Computed values

Within GGA-PBEsol, Pt2MnGa (Fm-3m) (remark: doubtful: the cell is unstable against strain in DFT) is found to have an elastic tensor component C11 of 153.2 GPa, an elastic tensor component C12 of 224.6 GPa and an elastic tensor component C44 of 81.79 GPa.
ordered In0.5Ga1.5O3 (Cm) (under an applied pressure of 4.5 GPa) was studied in DFT-LDA, where its average electron effective mass equals 0.22 m₀.
Cs2BiVO4 (C2) was studied in PBE+U, where its magnetic moment per atom equals 0.25 μB/atom.
Ba2InSbSe5 (Cmc21) was studied in GGA-PBEsol, where its cell parameter a equals 4.283 Å, its length of lattice vector b equals 18.90 Å, its cell parameter along the c axis equals 13.00 Å, its density equals 5.718 g/cm³, its mean distance to the closest neighbouring atom equals 2.774 Å and its shortest In–neighbor distance in the first coordination shell equals 2.556 Å. Measurements on it find a = 4.305, b = 18.968, c = 13.034 Å (153 K, X-ray diffraction, on the paper's own axes). Measurements on Ba2InSbSe5 (orthorhombic) find a density of 5.65 g/cm³ (153 K, calculated from X-ray cell).
Within MEAM (force field), Fe2Ni5 (C2/m) (+3% biaxial strain in the (001) plane) is found to have a volume per atom of 11.7 Å³/atom.
MnRuAs (P-62m) (biaxially strained by -3% in the (0001) plane) was studied in GGA-PBE, where its cell parameter a equals 6.325 Å, its cell parameter along the c axis equals 3.736 Å, its density equals 8.887 g/cm³, its mean distance to the closest neighbouring atom equals 2.472 Å, its shortest Ru–neighbor distance in the first coordination shell equals 2.390 Å and its longest Ru bond length in the first coordination shell equals 2.473 Å. As measured, unstrained MnRuAs (P-62m) has a = 6.516, c = 3.614 Å (diffraction).
Within GGA-PBEsol, MgSn2Cd2S5 (Imm2) (+0.8% biaxial strain in the (010) plane) is found to have a volume per atom of 21.1 Å³/atom.
ZnFeO2 (P4/mmm) was studied in PW91, where its total DOS at the Fermi energy equals 0.671 states/eV per atom, its Fermi velocity averaged over the Fermi surface equals 1.949 10⁵ m/s, its near-E_F spin polarization equals -95.53 % and its maximum local spin moment equals 3.605 μ_B.
Sc2InGaN4 (P3m1) (P3m1 order with 20% unlike pairs) was studied in GGA-PBE, where its relative energy taking the P3m1 atomic ordering with 40% unlike-species pairs as zero equals -5.169 meV per atom.
Within PET-MAD-S 1.6 (machine-learned potential), Y2Sc5N7 (R-3m) (remark: without LO-TO splitting) is found to have a highest-frequency Γ mode without LO–TO splitting of 634 cm-1.
CdAg (Pm-3m) was studied in DFT-LDA (remark: doubtful), where its Fermi velocity averaged over the Fermi surface equals 14.91 10⁵ m/s.
Within PET-OMat-S (machine-learned potential), LiInV2O6 (P4/mmm) (remark: without LO-TO splitting) is found to have a highest-frequency Γ mode without LO–TO splitting of 826 cm-1.
Si2As3PO14 (P1) was studied in GGA-PBEsol, where its average electron effective mass equals 0.49 m₀.
Within rev-vdW-DF2, In3Ga3S2Se4 (Cm) (-3% [100] uniaxial strain, lateral dimensions fixed) is found to have an average electron effective mass of 0.08 m₀.
ordered Ni2Ge0.25Si0.75 (Pm) (under uniaxial strain of -2.4% in the [001] direction) was studied in GGA-PBE, where its volume per atom equals 11.3 Å³/atom.
Within PBE+D3(BJ), ZrSnS4 (P2/m) is found to have a cell parameter a of 5.747 Å, a length of lattice vector b of 3.642 Å, a cell parameter along the c axis of 6.407 Å, a density of 4.190 g/cm³, a mean distance to the closest neighbouring atom of 2.557 Å and an angle β between the conventional lattice vectors a and c of 91.97 °.
Within PET-OMat-S (machine-learned potential), ReIrCu2N6 (R-3) is found to have a volume per atom of 10.5 Å³/atom.
Within r²SCAN, Zr2WMoN4 (Cm) (-1% biaxial strain in the (001) plane) is found to have an electronic density of states near the Fermi level (within about 0.2 eV) of 0.304 states/eV per atom, an energy difference ΔE with respect to the unstrained lattice of 4.773 meV per atom and a mean in-plane stress σ_∥ (positive = tensile) of -6.683 GPa.
Within GGA-PBEsol, Cd2AsI (R-3m) (remark: doubtful: it includes the strain energy of another functional's geometry) is found to have an E_f of -0.22 eV/atom.
CoAl (cobalt aluminide) (R-3m) (AFM stacking of FM (0001) layers) was studied in GGA-PBE, where its electronic density of states near the Fermi level (within about 0.4 eV) equals 0.862 states/eV per atom and its maximum local spin moment equals 0.743 μ_B.
BiOBr (bismuth oxide bromide) (Pnma) was studied in rVV10, where its calculated electronic band gap equals 2.63 eV. Experimentally, BiOBr (P4/nmm) has a band gap of 2.77 eV.
Hf3Si3N8 (R3) was studied in PET-OMat-S+D3(BJ) (machine-learned potential), where its VRH shear modulus G equals 80.85 GPa, its Hill Young's modulus E_H equals 206.2 GPa, its elastic tensor component C11 equals 235.9 GPa, its elastic tensor component C12 equals 91.30 GPa, its elastic tensor component C13 equals 93.82 GPa and its elastic tensor component C33 equals 372.1 GPa.
Within GGA-PBEsol, PbSi3Ge4 (P3m1) (biaxially strained by -3% in the (0001) plane) is found to have an out-of-plane strain normal to (0001) of 2.051 %.
Within GGA-PBEsol, ordered Ba0.5Ca0.5Si2 (C222_1) is found to have a calculated electronic band gap of 0.00 eV.
Ga (Fm-3m) was studied in r²SCAN, where its density equals 6.487 g/cm³, its mean distance to the closest neighbouring atom equals 2.933 Å, its cell parameter a equals 4.148 Å and its mean distance between the gallium site and the 12 closest atoms equals 2.933 Å. Measurements on Ga (complex, Cmce) find a density of 5.91 g/cm³ (298 K).
Hg3B2Ge3C2 (P-6m2) was studied in optB86b-vdW (remark: doubtful), where its electronic density of states near the Fermi level (within about 0.2 eV) equals 0.315 states/eV per atom.
Ti3Mo3Co7 (R3m) (-0.75% biaxial strain in the (11-20) plane) was studied in GGA-PBEsol, where its calculated electronic band gap equals 0.00 eV.
Ta5Cr5N12 (P321) was studied in MACE-MPA-0 (machine-learned potential), where its VRH shear modulus G equals 67.07 GPa, its Hill Young's modulus E_H equals 178.2 GPa, its elastic tensor component C11 equals 342.6 GPa, its elastic tensor component C12 equals 141.7 GPa, its elastic tensor component C13 equals 84.04 GPa and its elastic tensor component C33 equals 275.0 GPa.
Within PBE0, BaCaHf2O6 (Amm2) (in the BaSrHf2O6 lattice) is found to have a calculated electronic band gap of 6.03 eV.
ordered Hf0.25Ti0.75Si (Pmmm) (+1% biaxial strain parallel to (001), zero out-of-plane strain) was studied in GGA-PBE, where its mean distance to the closest neighbouring atom equals 2.658 Å, its shortest Hf–neighbor distance in the first coordination shell equals 2.728 Å and its longest Hf bond length in the first coordination shell equals 2.930 Å.
Within GGA-PBE, a two-dimensional crystal of SnO (stannous oxide) (in-plane strain: +2%, biaxial) is found to have an electron affinity of 2.50 eV.
Within HSE06@PBE, H3TeCCl3 (P2_1/c) (under uniaxial strain of -1% in the [010] direction) is found to have a calculated electronic band gap of 4.04 eV.